Calculated properties

Compound; Symmetry; Theory; Energy of the first 4f→5d absorption band of Ce³⁺ [eV]; Photon energy of Ce(III) 5d-4f luminescence [eV]
orthorhombic gadolinium scandate; -; PBEsol ΔSCF, scaled to measurement; 3.55; 2.97
LiSr4Si4N8F; P4nc; r2SCAN+U ΔSCF, scaled to measurement; 2.76; 2.19
BaMgPF; No. 129; r2SCAN+U ΔSCF, scaled to measurement; 2.99; 2.76
Ca2AlF7; No. 62; r2SCAN+U ΔSCF, scaled to measurement; 4.44; 4.28